LaPd2In intermetallic [#194] / r²SCAN / volume: 22.1 Å³/atom; vs experimental value: volume 21.84 Å³/atom (293 K, diffraction)
calcium scandium selenide (CaSc2Se4) [#227], ion: Ca, by: vacancy, directions: 3 / r2SCAN (on a learned potential's structures, which DFT didn't relax again where its forces were small, with any size correction from that potential's own relaxations) / migration barrier for Ca by vacancies in all three directions: 0.97 eV
GaAs, doped with 10^19.3 cm⁻³ Zn, grown at 900 °C with anion share 0.45 and 10^−3 bar of hydrogen, annealed at 350 °C / VASP (PBEsol) / log10 of the holes per cm³: 19.30 / acceptor level: 0.0212 eV / log10 of the compensating charge per cm³: 14.22 / supersaturation: -0.727 eV
D022 tantalum trialuminide, (101)-oriented surface / r2SCAN+rVV10 / surface energy: 2.24 J/m2
La2MgPd2 intermetallic [#127] / r²SCAN / formation energy: -0.74 eV/atom
rhenium cobalt phosphide (ReCoP) [#62] / r²SCAN / largest atomic moment: 0.82 μB / magnetisation: 0.32 T / size of the spin polarisation at Fermi level: 9 % / lead of parallel spins over the best other order: 16 meV per magnetic atom
CdTe with 20% CdSe, doped with 10^18.5 cm⁻³ P, grown at 1000 °C with anion share 0.3 / HSE (33% exchange) defect energies with mass action / log10 of the holes per cm³: 17.41 / log10 of the compensating charge per cm³: 17.85 / log10 of the solubility per cm³: 18.61 / supersaturation: -0.0460 eV
RbMoO2(AsO4) [Fddd] / DD-r2SCANH with spin-orbit coupling / excess of the least direct gap over the band gap by DD-r2SCANH: 0.00 eV
ordered GaZrTe0.5Se0.5 [#99], (001)-oriented surface / r2SCAN+rVV10 / surface energy: 0.44 J/m2
barium aluminum silicide (Ba3Al3Si) [#44] / r²SCAN / largest atomic moment: 0.09 μB / magnetisation: 0.04 T / size of the spin polarisation at Fermi level: 9 % / lead of parallel spins over the best other order: 9 meV per magnetic atom
Pb2CdO3 [P-3] / r2SCAN+rVV10 / net magnetic moment: 0.00 μB/atom
LaRh intermetallic [#221] / GGA-PBE / formation energy: -0.62 eV/atom; vs experimental value: LaRh (Cmcm): formation enthalpy -113 kJ/mol (298 K, high temperature calorimetry)
lanthanum fluorosulfide [#129], (211)-oriented surface / r2SCAN+D4 / surface energy: 0.92 J/m2
holmium nickel palladium antimonide (Ho2NiPd2Sb2) [#115], (001)-oriented surface / learned potential, on a structure that it relaxed and DFT didn't / adsorption energy of C by a learned potential, on a structure that it relaxed and DFT didn't: 3.35 eV / adsorption energy of CH3 by a learned potential, on a structure that it relaxed and DFT didn't: 0.31 eV / adsorption energy of C less that of CH3 by a learned potential, on a structure that it relaxed and DFT didn't: 3.04 eV
lanthanum aluminum silicide (LaAlSi3) [#107], spin-unpolarized / r²SCAN / volume: 19.9 Å³/atom
magnesium selenite [#148] / r2SCAN+rVV10 / net magnetic moment: 0.00 μB/atom